Relaxed structures from a DFT study of Ir on C's site in Si2CN4 (Aea2)

They can include metastable forms and reference structures, such as a clean host or a free molecule. Learned potentials proposed many of the starting structures, and made any amorphous part.

A periodic cell (C11IrN48Si24, charge +2, net moment 1 μB), relaxed in HSE06 with forces of up to 0.26 eV/Å left:
84
Lattice="10.9346 0 0 5.4673 -6.963 -7.2743 5.4673 6.963 -7.2743" pbc="T T T"
C 16.425 -0.02 -14.348
N 13.459 1.207 -12.089
C 13.681 0.034 -11.956
C 19.102 -0.067 -11.866
N 19.033 1.13 -11.898
N 19.17 -1.267 -11.787
N 13.893 -1.14 -11.813
Si 7.599 -4.176 -9.653
Si 13.137 -4.173 -9.704
Si 10.401 -2.878 -9.694
Si 15.813 -2.787 -9.698
Si 11.476 2.748 -9.717
Si 16.959 2.771 -9.717
Si 8.787 4.048 -9.712
Si 14.178 4.108 -9.707
C 10.926 -0.073 -9.486
N 11.169 1.101 -9.533
N 10.682 -1.245 -9.395
N 16.179 -1.187 -9.365
C 16.463 -0.024 -9.422
N 16.767 1.133 -9.416
N 11.618 -3.843 -8.951
N 15.671 3.637 -8.968
N 17.045 -3.744 -8.906
N 8.898 -3.341 -8.928
N 14.33 -3.19 -8.936
N 12.96 3.161 -8.946
N 7.483 3.298 -8.927
N 10.247 3.676 -8.93
N 16.293 5.771 -7.506
Si 11.462 -4.182 -7.268
Si 8.801 -2.75 -7.296
Si 14.111 -2.768 -7.282
Si 13.132 2.814 -7.272
Si 7.696 2.878 -7.262
Si 15.833 4.01 -7.325
Si 10.436 4.127 -7.272
Si 6.01 -3.786 -7.208
N 8.495 -1.098 -7.214
N 13.609 -1.181 -7.053
C 8.263 0.075 -7.137
N 10.863 5.75 -7.143
N 11.037 -5.789 -6.974
C 13.593 0.018 -7.044
N 8.033 1.248 -7.03
N 13.572 1.216 -6.979
N 5.719 -5.509 -6.653
N 12.989 -3.834 -6.531
N 7.512 -3.562 -6.489
N 10.273 -3.167 -6.522
N 15.657 -2.98 -6.503
N 11.633 3.161 -6.495
N 6.181 3.269 -6.506
N 8.905 3.848 -6.516
N 14.349 3.815 -6.513
Si 13.148 -4.213 -4.866
Si 7.664 -4.101 -4.858
Si 4.922 -2.755 -4.796
Si 10.428 -2.848 -4.837
Si 6.011 2.846 -4.838
Si 11.44 2.767 -4.835
Si 14.171 4.104 -4.81
Si 8.745 4.185 -4.833
C 5.458 0.033 -4.577
C 10.911 -0.041 -4.591
N 5.647 1.211 -4.648
N 11.006 1.155 -4.601
N 10.823 -1.235 -4.498
N 5.255 -1.145 -4.45
N 6.15 -3.758 -4.102
N 11.635 -3.849 -4.112
N 3.415 -3.218 -4.1
N 8.906 -3.201 -4.096
N 12.987 3.038 -4.063
N 7.519 3.21 -4.096
N 4.765 3.77 -4.096
N 10.255 3.781 -4.085
N 3.132 -1.152 -2.258
C 8.234 -0.03 -2.203
N 8.073 1.159 -2.213
N 8.432 -1.214 -2.132
C 2.662 -0.094 -2.132
N 2.002 0.97 -1.898
Ir 0.522 0.316 -0.616

A periodic cell (C11IrN48Si24, charge +1), relaxed in HSE06 with forces of up to 0.40 eV/Å left:
84
Lattice="10.9346 0 0 5.4673 -6.963 -7.2743 5.4673 6.963 -7.2743" pbc="T T T"
C 16.364 0.054 -14.305
Ir 10.409 -0.15 -13.634
N 19.857 -0.94 -12.262
C 19.23 0.112 -11.999
C 13.679 0.037 -11.862
N 13.841 -1.15 -11.842
N 13.512 1.225 -11.831
N 18.768 1.178 -11.815
Si 7.694 -4.069 -9.715
Si 13.168 -4.122 -9.681
Si 10.439 -2.791 -9.694
Si 15.878 -2.788 -9.699
Si 16.938 2.83 -9.729
Si 11.434 2.863 -9.703
Si 8.698 4.192 -9.689
Si 14.184 4.179 -9.691
N 16.607 1.194 -9.551
N 10.765 -1.147 -9.492
C 10.92 0.043 -9.488
C 16.442 0.01 -9.515
N 16.294 -1.177 -9.441
N 11.059 1.234 -9.449
N 12.947 3.23 -8.957
N 15.686 3.712 -8.958
N 17.106 -3.753 -8.941
N 11.654 -3.742 -8.933
N 8.923 -3.151 -8.941
N 14.376 -3.14 -8.934
N 7.492 3.206 -8.938
N 10.218 3.839 -8.948
Si 11.469 -4.106 -7.263
Si 5.989 -3.971 -7.254
Si 8.744 -2.803 -7.268
Si 14.183 -2.745 -7.272
Si 7.721 2.766 -7.281
Si 13.101 2.843 -7.294
Si 15.916 3.872 -7.29
Si 10.375 4.202 -7.274
C 8.284 -0.009 -7.076
C 13.572 0.028 -7.065
N 8.287 1.188 -7.126
N 13.468 1.22 -7.058
N 11.07 -5.722 -6.999
N 8.29 -1.205 -6.984
N 13.663 -1.166 -7.022
N 10.727 5.831 -7.003
N 5.71 5.411 -6.894
N 5.295 -5.526 -6.824
N 7.523 -3.788 -6.521
N 13.008 -3.784 -6.521
N 10.262 -3.116 -6.516
N 15.727 -2.968 -6.523
N 6.161 2.892 -6.514
N 11.619 3.258 -6.527
N 14.384 3.732 -6.533
N 8.862 3.82 -6.521
Si 14.297 4.194 -4.891
Si 7.668 -4.116 -4.83
Si 13.085 -4.059 -4.844
Si 4.918 -2.762 -4.818
Si 10.377 -2.707 -4.848
Si 6.041 2.753 -4.795
Si 11.495 2.92 -4.85
Si 8.727 4.184 -4.844
N 10.702 -1.064 -4.608
C 10.995 0.101 -4.608
N 11.298 1.264 -4.563
N 5.209 -1.159 -4.429
C 5.461 0.008 -4.419
N 5.707 1.176 -4.334
N 6.139 -3.751 -4.109
N 11.604 -3.672 -4.1
N 3.415 -3.207 -4.084
N 8.871 -3.111 -4.101
N 7.538 3.201 -4.083
N 12.98 3.447 -4.085
N 4.821 3.782 -4.102
N 10.241 3.816 -4.096
C 2.713 0.054 -2.294
N 2.605 1.25 -2.342
N 2.819 -1.141 -2.217
C 8.255 0.034 -2.15
N 8.43 -1.153 -2.101
N 8.089 1.221 -2.137

A periodic cell (C11IrN48Si24, net moment 1 μB), relaxed in HSE06 with forces of up to 0.34 eV/Å left:
84
Lattice="10.9346 0 0 5.4673 -6.963 -7.2743 5.4673 6.963 -7.2743" pbc="T T T"
C 16.395 0.01 -14.307
N 19.279 -1.206 -11.976
N 13.768 -1.155 -11.851
C 13.658 0.04 -11.887
C 19.164 -0.013 -11.931
N 13.557 1.239 -11.869
N 19.05 1.18 -11.845
Si 13.116 -4.266 -9.697
Si 7.68 -4.077 -9.682
Si 10.441 -2.786 -9.7
Si 15.806 -2.786 -9.705
Si 16.995 2.72 -9.706
Si 11.45 2.872 -9.699
Si 8.713 4.204 -9.689
Si 14.268 4.161 -9.649
N 10.795 -1.147 -9.458
C 10.967 0.041 -9.473
C 16.396 -0.036 -9.47
N 16.91 1.047 -9.469
N 15.882 -1.12 -9.424
N 11.143 1.228 -9.437
N 11.632 -3.775 -8.933
N 17.146 -3.553 -8.944
N 14.369 -3.338 -8.927
N 8.93 -3.147 -8.94
N 7.511 3.235 -8.93
N 12.939 3.316 -8.936
N 15.683 3.496 -8.932
N 10.223 3.819 -8.939
N 16.319 -5.531 -7.294
Si 11.455 -4.146 -7.262
Si 6.004 -3.926 -7.29
Si 8.764 -2.781 -7.264
Si 14.158 -2.85 -7.288
Si 7.718 2.813 -7.272
Si 13.087 2.791 -7.293
Si 15.867 3.881 -7.269
Si 10.397 4.168 -7.259
C 13.548 -0.052 -7.176
N 13.41 1.137 -7.199
N 13.666 -1.244 -7.121
C 8.318 0.033 -7.074
N 8.279 1.229 -7.1
N 5.354 5.524 -7.093
N 11.029 -5.759 -7.008
N 8.37 -1.163 -7.001
N 10.828 5.779 -7
N 12.982 -3.837 -6.511
N 7.516 -3.72 -6.51
N 10.26 -3.157 -6.498
N 15.695 -3.051 -6.502
N 6.182 2.99 -6.507
N 11.597 3.168 -6.512
N 14.358 3.618 -6.492
N 8.872 3.844 -6.513
Si 14.21 4.118 -4.858
Si 13.15 -4.17 -4.836
Si 7.675 -4.097 -4.831
Si 4.918 -2.771 -4.814
Si 10.427 -2.8 -4.822
Si 6.003 2.784 -4.813
Si 11.452 2.832 -4.829
Si 8.7 4.177 -4.835
N 10.874 -1.188 -4.571
C 10.97 0.009 -4.583
N 5.324 -1.178 -4.472
C 5.43 0.015 -4.502
N 5.517 1.207 -4.478
N 11.073 1.205 -4.541
N 6.142 -3.767 -4.106
N 11.62 -3.829 -4.096
N 3.401 -3.154 -4.088
N 8.881 -3.088 -4.075
N 7.519 3.16 -4.087
N 12.978 3.187 -4.088
N 4.8 3.814 -4.103
N 10.232 3.821 -4.103
N 7.776 0.993 -2.359
N 2.906 -1.115 -2.19
C 2.686 0.064 -2.16
N 2.456 1.241 -2.083
N 8.919 -1.117 -1.863
C 8.544 0.149 -1.855
Ir 10.095 0.016 -0.587

A periodic cell (C11IrN48Si24, charge -1), relaxed in HSE06 with forces of up to 0.26 eV/Å left:
84
Lattice="10.9346 0 0 5.4673 -6.963 -7.2743 5.4673 6.963 -7.2743" pbc="T T T"
C 16.421 -0.003 -14.367
N 13.912 -1.165 -11.881
N 19.3 -1.216 -11.855
C 13.718 0.019 -11.893
C 18.996 -0.058 -11.815
N 13.544 1.204 -11.84
N 18.658 1.09 -11.717
Si 7.686 -4.173 -9.708
Si 13.174 -4.132 -9.717
Si 10.424 -2.82 -9.719
Si 15.912 -2.834 -9.706
Si 11.495 2.834 -9.726
Si 16.941 2.806 -9.726
Si 8.743 4.112 -9.721
Si 14.229 4.149 -9.728
N 10.743 -1.174 -9.483
N 16.301 -1.203 -9.488
C 10.953 0.007 -9.516
C 16.429 -0.012 -9.493
N 11.163 1.187 -9.496
N 16.554 1.179 -9.446
N 11.663 -3.756 -8.965
N 17.117 -3.804 -8.961
N 8.92 -3.213 -8.968
N 14.389 -3.172 -8.962
N 7.525 3.156 -8.966
N 12.997 3.206 -8.965
N 15.716 3.743 -8.978
N 10.256 3.758 -8.961
Si 5.973 -4.227 -7.266
Si 11.505 -4.143 -7.296
Si 8.748 -2.846 -7.295
Si 14.228 -2.797 -7.284
Si 7.693 2.805 -7.289
Si 13.188 2.849 -7.294
Si 10.426 4.136 -7.295
Si 15.95 4.191 -7.318
N 5.581 5.769 -7.28
N 11.13 -5.781 -7.084
N 8.416 -1.2 -7.061
N 13.732 -1.184 -7.068
C 8.247 -0.014 -7.077
C 13.646 0.013 -7.079
N 10.774 5.775 -7.059
N 8.087 1.174 -7.045
N 13.543 1.208 -7.043
Ir 5.329 -6.467 -6.765
N 15.786 -3.009 -6.584
N 14.412 3.812 -6.551
N 7.528 -3.795 -6.546
N 13.023 -3.814 -6.534
N 10.272 -3.198 -6.545
N 6.177 3.134 -6.546
N 11.667 3.199 -6.539
N 8.919 3.772 -6.534
N 4.489 -5.407 -5.806
Si 13.161 -4.216 -4.856
Si 7.69 -4.137 -4.874
Si 4.942 -2.811 -4.874
Si 10.433 -2.822 -4.871
Si 6.031 2.809 -4.872
Si 11.496 2.818 -4.869
Si 14.235 4.13 -4.872
Si 8.764 4.158 -4.863
N 10.786 -1.182 -4.655
C 10.951 0.003 -4.666
C 5.457 0 -4.571
N 5.7 1.175 -4.579
N 11.111 1.191 -4.639
N 5.207 -1.17 -4.502
N 11.655 -3.759 -4.116
N 6.2 -3.72 -4.109
N 3.446 -3.25 -4.109
N 8.916 -3.171 -4.131
N 7.537 3.203 -4.115
N 13.016 3.151 -4.12
N 4.81 3.77 -4.117
N 10.277 3.779 -4.115
N 2.921 -1.214 -2.232
N 8.39 -1.178 -2.225
C 2.737 -0.032 -2.22
C 8.23 0.009 -2.235
N 2.566 1.155 -2.168
N 8.048 1.195 -2.213

A periodic cell (C11IrN48Si24, charge -2, net moment 1 μB), relaxed in HSE06 with forces of up to 0.24 eV/Å left:
84
Lattice="10.9346 0 0 5.4673 -6.963 -7.2743 5.4673 6.963 -7.2743" pbc="T T T"
C 16.408 -0.013 -14.367
Ir 11.748 -0.029 -13.517
C 13.264 -0.079 -12.247
N 19.274 -1.223 -11.88
C 19.11 -0.035 -11.913
N 18.914 1.145 -11.88
N 13.445 1.175 -11.894
N 13.949 -1.096 -11.816
Si 7.645 -4.166 -9.699
Si 13.141 -4.148 -9.728
Si 15.863 -2.85 -9.716
Si 10.398 -2.83 -9.73
Si 11.448 2.83 -9.743
Si 16.917 2.767 -9.724
Si 8.696 4.115 -9.714
Si 14.2 4.119 -9.721
N 10.734 -1.188 -9.497
C 16.43 -0.055 -9.493
C 10.929 -0.003 -9.539
N 16.625 1.125 -9.495
N 11.107 1.182 -9.51
N 16.273 -1.239 -9.418
N 11.626 -3.78 -8.965
N 8.888 -3.202 -8.971
N 14.35 -3.194 -8.958
N 7.483 3.155 -8.96
N 12.938 3.217 -8.96
N 10.206 3.746 -8.96
N 15.674 3.665 -8.958
N 17.07 -3.818 -8.949
Si 11.471 -4.157 -7.294
Si 8.734 -2.825 -7.294
Si 14.169 -2.777 -7.299
Si 7.677 2.79 -7.279
Si 13.118 2.843 -7.295
Si 15.934 4.04 -7.278
Si 10.365 4.133 -7.291
Si 5.939 -4.086 -7.225
N 11.113 -5.79 -7.052
N 8.452 -1.175 -7.068
N 13.595 -1.186 -7.131
C 8.338 0.014 -7.108
C 13.554 0.012 -7.119
N 8.254 1.208 -7.102
N 13.495 1.208 -7.055
N 5.795 5.468 -7.065
N 10.792 5.762 -7.108
N 5.337 -5.506 -6.62
N 15.708 -2.928 -6.565
N 12.986 -3.796 -6.542
N 7.487 -3.688 -6.539
N 10.247 -3.206 -6.543
N 6.12 2.898 -6.544
N 11.603 3.185 -6.535
N 8.856 3.808 -6.537
N 14.363 3.77 -6.546
Si 7.639 -4.203 -4.885
Si 13.126 -4.182 -4.874
Si 4.897 -2.781 -4.86
Si 10.382 -2.85 -4.862
Si 11.439 2.814 -4.86
Si 14.197 4.117 -4.873
Si 8.702 4.266 -4.854
Si 6.018 2.766 -4.839
C 10.937 -0.024 -4.653
N 10.786 -1.214 -4.628
N 11.094 1.165 -4.639
N 5.124 -1.148 -4.47
C 5.425 0.008 -4.463
N 5.717 1.167 -4.381
N 11.612 -3.81 -4.122
N 6.145 -3.693 -4.111
N 3.397 -3.224 -4.113
N 8.869 -3.183 -4.123
N 7.514 3.204 -4.115
N 12.964 3.159 -4.112
N 4.769 3.737 -4.122
N 10.222 3.763 -4.113
N 2.872 -1.213 -2.213
N 8.449 -1.189 -2.168
C 2.714 -0.026 -2.225
C 8.246 -0.006 -2.208
N 2.58 1.166 -2.22
N 8.036 1.175 -2.213

A periodic cell (C11IrN48Si24, charge -3, net moment 2 μB), relaxed in HSE06:
84
Lattice="10.9346 0 0 5.4673 -6.963 -7.2743 5.4673 6.963 -7.2743" pbc="T T T"
C 16.397 0.031 -14.338
Ir 11.409 -0.243 -13.376
C 13.097 0.032 -12.313
N 13.579 -1.133 -11.926
N 13.624 1.174 -11.921
C 19.065 -0.013 -11.752
N 18.853 1.177 -11.775
N 19.217 -1.194 -11.644
Si 7.727 -4.022 -9.793
Si 11.454 2.801 -9.757
Si 13.205 -4.167 -9.71
Si 10.477 -2.849 -9.73
Si 15.896 -2.733 -9.722
Si 16.949 2.908 -9.686
Si 14.183 4.104 -9.671
Si 8.765 4.215 -9.734
C 10.927 -0.007 -9.575
N 10.947 1.194 -9.56
N 10.881 -1.205 -9.516
N 16.12 -1.078 -9.388
C 16.372 0.092 -9.447
N 16.632 1.264 -9.427
N 17.175 -3.631 -8.993
N 12.966 3.084 -8.968
N 7.53 3.289 -8.963
N 10.268 3.812 -8.976
N 11.7 -3.782 -8.932
N 8.972 -3.151 -8.948
N 14.417 -3.215 -8.949
N 15.715 3.827 -8.904
Si 6.111 -4.124 -7.319
Si 11.496 -4.131 -7.262
Si 14.253 -2.903 -7.271
Si 8.805 -2.757 -7.286
Si 13.017 2.607 -7.304
Si 7.737 2.876 -7.301
Si 10.41 4.173 -7.292
C 8.39 0.087 -7.154
N 12.942 0.906 -7.248
N 8.296 1.279 -7.188
Si 15.777 3.914 -7.161
N 5.884 -5.739 -7.139
N 8.505 -1.102 -7.083
C 13.413 -0.187 -7.125
N 10.853 5.799 -7.074
N 11.02 -5.736 -7.028
N 13.848 -1.291 -6.954
N 15.768 -3.19 -6.55
N 13.025 -3.861 -6.515
N 7.572 -3.62 -6.517
N 10.323 -3.103 -6.516
N 6.216 3.011 -6.544
N 11.586 3.187 -6.539
N 14.347 3.204 -6.5
N 8.902 3.872 -6.544
N 15.569 5.247 -6.169
Si 14.437 4.289 -5.063
Si 7.732 -4.208 -4.884
Si 4.974 -2.853 -4.885
Si 8.678 4.326 -4.861
Si 13.146 -4.162 -4.822
Si 10.409 -2.736 -4.829
Si 6.096 2.765 -4.837
Si 11.507 2.954 -4.83
N 5.257 -1.207 -4.622
N 10.736 -1.081 -4.592
C 5.553 -0.048 -4.611
C 10.917 0.113 -4.586
N 5.857 1.107 -4.545
N 11.091 1.298 -4.537
N 13.039 3.306 -4.167
N 6.205 -3.751 -4.121
N 11.653 -3.674 -4.082
N 3.459 -3.201 -4.116
N 8.916 -3.158 -4.081
N 7.609 3.14 -4.103
N 4.826 3.626 -4.062
N 10.257 3.935 -4.13
N 2.976 -1.101 -2.276
C 2.785 0.091 -2.294
N 2.615 1.273 -2.297
C 8.18 -0.042 -2.152
N 8.256 -1.24 -2.126
N 8.075 1.153 -2.14

A periodic cell (C11IrN48Si24, charge -4, net moment 1 μB), relaxed in HSE06:
84
Lattice="10.9346 0 0 5.4673 -6.963 -7.2743 5.4673 6.963 -7.2743" pbc="T T T"
C 16.382 -0.012 -14.406
Ir 10.495 0.002 -12.587
C 19.585 0.113 -12.016
N 19.633 -1.19 -11.925
N 18.655 0.985 -11.855
C 13.842 0.012 -11.762
N 13.98 -1.185 -11.749
N 13.787 1.206 -11.703
C 10.844 0.051 -10.445
Si 10.426 -2.701 -9.826
N 10.826 -1.123 -9.834
Si 11.399 2.737 -9.78
Si 14.119 4.079 -9.766
Si 13.104 -4.15 -9.721
Si 7.696 -4.14 -9.67
N 11.038 1.144 -9.74
Si 16.851 2.8 -9.677
Si 8.689 4.089 -9.728
Si 15.896 -2.914 -9.65
N 16.321 -1.269 -9.421
C 16.424 -0.064 -9.43
N 16.524 1.132 -9.367
N 11.616 -3.721 -8.976
N 14.353 -3.233 -8.95
N 8.911 -3.122 -8.985
N 12.906 3.141 -8.957
N 7.446 3.193 -8.951
N 15.641 3.791 -8.959
N 17.073 -3.943 -8.887
N 10.185 3.731 -8.947
Si 11.442 -4.139 -7.323
Si 14.15 -2.885 -7.273
Si 8.806 -2.716 -7.32
Si 13.093 2.776 -7.301
Si 7.631 2.889 -7.272
Si 10.388 4.121 -7.293
Si 15.822 4.296 -7.257
N 10.984 -5.78 -7.172
Si 6.06 -4.198 -7.118
N 13.674 -1.266 -7.076
N 8.625 -1.039 -7.134
C 13.537 -0.074 -7.092
C 8.363 0.123 -7.102
N 10.832 5.752 -7.073
N 13.405 1.115 -7.042
N 8.113 1.292 -7.003
N 5.228 5.866 -6.922
N 7.552 -3.527 -6.563
N 15.672 -3.159 -6.554
N 6.111 3.159 -6.558
N 12.957 -3.891 -6.533
N 10.274 -3.172 -6.533
N 11.576 3.138 -6.514
N 14.31 3.685 -6.537
N 8.863 3.861 -6.516
N 6.206 -5.464 -5.993
Si 7.434 -4.367 -5.027
Si 4.856 -2.839 -4.861
Si 5.997 2.758 -4.904
Si 14.22 4.13 -4.879
Si 13.076 -4.331 -4.837
Si 10.322 -2.9 -4.827
Si 11.468 2.779 -4.833
Si 8.739 4.155 -4.82
N 4.943 -1.14 -4.654
C 5.416 -0.038 -4.694
N 5.886 1.066 -4.697
N 10.74 -1.239 -4.581
C 10.944 -0.061 -4.608
N 11.157 1.126 -4.588
N 11.57 -3.842 -4.087
N 6.173 -3.557 -4.072
N 3.362 -3.296 -4.111
N 8.814 -3.243 -4.143
N 7.494 3.191 -4.122
N 12.94 3.221 -4.067
N 4.714 3.521 -4.11
N 10.232 3.697 -4.063
N 2.879 -1.211 -2.253
N 8.245 -1.219 -2.263
C 2.767 -0.016 -2.248
C 8.123 -0.03 -2.25
N 2.684 1.183 -2.224
N 7.981 1.169 -2.207

A periodic cell (C11IrN48Si24, charge +3), relaxed in HSE06 with forces of up to 0.41 eV/Å left:
84
Lattice="10.9346 0 0 5.4673 -6.963 -7.2743 5.4673 6.963 -7.2743" pbc="T T T"
C 16.423 -0.019 -14.343
N 13.343 1.179 -12.22
C 13.631 0.023 -12.018
C 19.098 -0.069 -11.852
N 19.032 1.127 -11.888
N 19.164 -1.268 -11.768
N 13.887 -1.132 -11.832
Si 7.614 -4.177 -9.66
Si 13.132 -4.176 -9.699
Si 10.402 -2.878 -9.691
Si 15.805 -2.807 -9.694
Si 11.485 2.737 -9.707
Si 16.959 2.766 -9.711
Si 8.795 4.019 -9.704
Si 14.173 4.101 -9.713
C 10.936 -0.081 -9.478
N 11.19 1.09 -9.535
N 10.684 -1.251 -9.38
C 16.48 -0.046 -9.396
N 16.736 1.123 -9.393
N 16.234 -1.222 -9.332
N 15.68 3.663 -8.964
N 11.615 -3.85 -8.949
N 17.021 -3.831 -8.901
N 8.891 -3.335 -8.92
N 14.324 -3.184 -8.931
N 12.971 3.153 -8.938
N 7.483 3.285 -8.921
N 10.255 3.664 -8.924
N 16.308 5.852 -7.592
Si 11.459 -4.187 -7.265
Si 14.1 -2.77 -7.276
Si 8.818 -2.725 -7.291
Si 13.138 2.817 -7.263
Si 7.701 2.888 -7.253
Si 15.837 4.036 -7.323
Si 10.447 4.129 -7.27
Si 6.035 -3.756 -7.198
N 8.497 -1.08 -7.213
C 8.254 0.09 -7.125
N 10.866 5.752 -7.146
N 11.024 -5.788 -6.961
N 13.664 -1.172 -7.024
C 13.629 0.027 -7.018
N 13.592 1.224 -6.955
N 8.007 1.258 -7.008
N 5.729 -5.519 -6.608
N 12.985 -3.834 -6.526
N 7.518 -3.525 -6.486
N 10.282 -3.159 -6.52
N 15.648 -3.03 -6.49
N 11.639 3.162 -6.489
N 6.191 3.324 -6.497
N 14.355 3.841 -6.517
N 8.915 3.852 -6.512
Si 13.147 -4.22 -4.864
Si 7.657 -4.097 -4.865
Si 10.432 -2.86 -4.833
Si 4.92 -2.761 -4.78
Si 11.438 2.756 -4.838
Si 6.01 2.861 -4.835
Si 14.171 4.111 -4.806
Si 8.749 4.174 -4.831
N 5.647 1.219 -4.693
C 5.455 0.041 -4.627
C 10.898 -0.049 -4.581
N 11.004 1.146 -4.592
N 10.798 -1.242 -4.476
N 5.249 -1.138 -4.508
N 11.639 -3.858 -4.104
N 6.157 -3.75 -4.092
N 8.918 -3.255 -4.088
N 3.415 -3.225 -4.093
N 12.984 3.036 -4.062
N 7.519 3.215 -4.091
N 4.76 3.769 -4.09
N 10.256 3.777 -4.08
N 3.139 -1.168 -2.263
N 8.421 -1.219 -2.16
C 8.232 -0.032 -2.216
N 8.092 1.159 -2.206
C 2.665 -0.118 -2.133
N 1.993 0.951 -1.913
Ir 11.409 0.441 -0.697

A periodic cell (C11IrN48Si24, charge -5), relaxed in HSE06 with forces of up to 0.23 eV/Å left:
84
Lattice="10.9346 0 0 5.4673 -6.963 -7.2743 5.4673 6.963 -7.2743" pbc="T T T"
C 16.383 -0.007 -14.399
Ir 10.487 -0.044 -12.52
C 19.621 0.131 -11.974
N 18.651 0.988 -11.861
N 19.596 -1.19 -11.847
N 13.982 -1.197 -11.741
C 13.839 0 -11.746
N 13.791 1.194 -11.68
C 10.832 0.071 -10.407
Si 10.414 -2.686 -9.824
N 10.815 -1.115 -9.778
Si 11.407 2.72 -9.762
Si 14.127 4.075 -9.776
Si 13.095 -4.153 -9.721
Si 7.695 -4.145 -9.675
Si 16.847 2.803 -9.683
Si 8.694 4.087 -9.727
Si 15.896 -2.923 -9.65
N 11.068 1.13 -9.639
N 16.324 -1.276 -9.424
C 16.434 -0.071 -9.435
N 16.54 1.124 -9.372
N 11.609 -3.722 -8.978
N 14.347 -3.233 -8.955
N 8.902 -3.129 -8.977
N 7.446 3.193 -8.954
N 15.635 3.775 -8.964
N 17.07 -3.956 -8.898
N 12.909 3.164 -8.948
N 10.193 3.741 -8.947
Si 11.439 -4.13 -7.324
Si 14.155 -2.885 -7.274
Si 8.789 -2.723 -7.314
Si 13.116 2.798 -7.295
Si 7.621 2.898 -7.271
Si 10.391 4.124 -7.293
Si 15.827 4.401 -7.28
N 10.988 -5.775 -7.171
Si 6.059 -4.249 -7.124
N 13.711 -1.252 -7.082
N 8.601 -1.043 -7.125
C 13.566 -0.059 -7.091
C 8.345 0.122 -7.103
N 10.826 5.758 -7.062
N 16.128 5.982 -7.075
N 13.436 1.131 -7.033
N 8.094 1.292 -7.012
N 7.538 -3.535 -6.56
N 15.67 -3.192 -6.558
N 6.11 3.199 -6.563
N 12.949 -3.872 -6.534
N 10.264 -3.173 -6.532
N 11.585 3.146 -6.514
N 14.32 3.719 -6.534
N 8.871 3.851 -6.512
N 6.225 -5.499 -6.004
Si 7.397 -4.42 -5.044
Si 4.86 -2.866 -4.866
Si 5.988 2.772 -4.918
Si 14.229 4.159 -4.873
Si 13.079 -4.337 -4.838
Si 10.312 -2.906 -4.824
Si 11.48 2.776 -4.836
Si 8.739 4.146 -4.817
N 4.981 -1.16 -4.675
C 5.426 -0.047 -4.721
N 5.868 1.069 -4.734
N 10.74 -1.241 -4.596
C 10.942 -0.064 -4.621
N 11.153 1.124 -4.604
N 8.807 -3.25 -4.151
N 11.569 -3.84 -4.094
N 6.162 -3.592 -4.067
N 3.36 -3.287 -4.111
N 7.492 3.182 -4.125
N 12.95 3.207 -4.073
N 4.712 3.512 -4.101
N 10.235 3.686 -4.064
N 2.89 -1.212 -2.256
N 8.233 -1.218 -2.306
C 8.119 -0.031 -2.265
C 2.771 -0.018 -2.25
N 2.694 1.18 -2.229
N 7.975 1.168 -2.204

A periodic cell (C11IrN48Si24, charge +1, net moment 2 μB), relaxed in HSE06 with forces of up to 0.53 eV/Å left:
84
Lattice="10.9346 0 0 5.4673 -6.963 -7.2743 5.4673 6.963 -7.2743" pbc="T T T"
C 16.367 0.052 -14.318
Ir 10.486 -0.07 -13.319
N 19.798 -1.001 -12.234
C 19.189 0.065 -11.992
C 13.706 0.076 -11.867
N 13.581 1.269 -11.854
N 13.827 -1.118 -11.827
N 18.753 1.145 -11.803
Si 7.69 -4.071 -9.71
Si 13.161 -4.126 -9.694
Si 10.437 -2.804 -9.708
Si 15.873 -2.787 -9.695
Si 16.93 2.832 -9.719
Si 11.428 2.858 -9.714
Si 8.701 4.192 -9.707
Si 14.174 4.178 -9.684
N 10.802 -1.163 -9.526
C 10.925 0.031 -9.519
C 16.441 0.011 -9.481
N 11.03 1.226 -9.494
N 16.622 1.193 -9.502
N 16.28 -1.175 -9.415
N 12.939 3.208 -8.963
N 15.673 3.711 -8.953
N 10.215 3.833 -8.955
N 11.646 -3.758 -8.941
N 17.102 -3.757 -8.944
N 14.367 -3.15 -8.942
N 8.918 -3.131 -8.949
N 7.486 3.23 -8.946
Si 11.456 -4.114 -7.268
Si 6.024 -3.997 -7.257
Si 8.769 -2.752 -7.278
Si 14.177 -2.789 -7.275
Si 7.716 2.829 -7.286
Si 13.069 2.802 -7.3
Si 15.867 3.909 -7.284
Si 10.381 4.205 -7.281
C 13.553 -0.017 -7.061
C 8.307 0.054 -7.079
N 13.404 1.169 -7.088
N 8.264 1.251 -7.092
N 11.012 -5.718 -7.002
N 13.685 -1.207 -6.985
N 8.365 -1.14 -7.023
N 10.794 5.821 -7.023
N 5.518 5.491 -6.902
N 5.676 -5.605 -6.718
N 13 -3.827 -6.527
N 7.54 -3.699 -6.522
N 10.277 -3.095 -6.52
N 15.711 -3.06 -6.535
N 6.165 2.993 -6.523
N 11.593 3.227 -6.527
N 14.348 3.682 -6.533
N 8.859 3.876 -6.526
Si 14.267 4.15 -4.895
Si 7.684 -4.08 -4.845
Si 13.076 -4.089 -4.846
Si 4.913 -2.789 -4.842
Si 10.385 -2.709 -4.844
Si 6.042 2.767 -4.816
Si 11.47 2.913 -4.844
Si 8.722 4.218 -4.843
N 10.742 -1.079 -4.584
C 10.988 0.095 -4.584
N 5.186 -1.166 -4.512
C 5.465 -0.004 -4.508
N 11.247 1.267 -4.534
N 5.74 1.16 -4.44
N 6.148 -3.746 -4.115
N 11.596 -3.7 -4.1
N 3.414 -3.234 -4.095
N 8.87 -3.076 -4.097
N 7.532 3.22 -4.092
N 12.962 3.411 -4.083
N 4.801 3.753 -4.108
N 10.233 3.841 -4.097
N 2.845 -1.135 -2.257
C 2.731 0.059 -2.298
N 2.623 1.256 -2.312
N 8.087 1.214 -2.164
N 8.406 -1.162 -2.055
C 8.243 0.025 -2.141
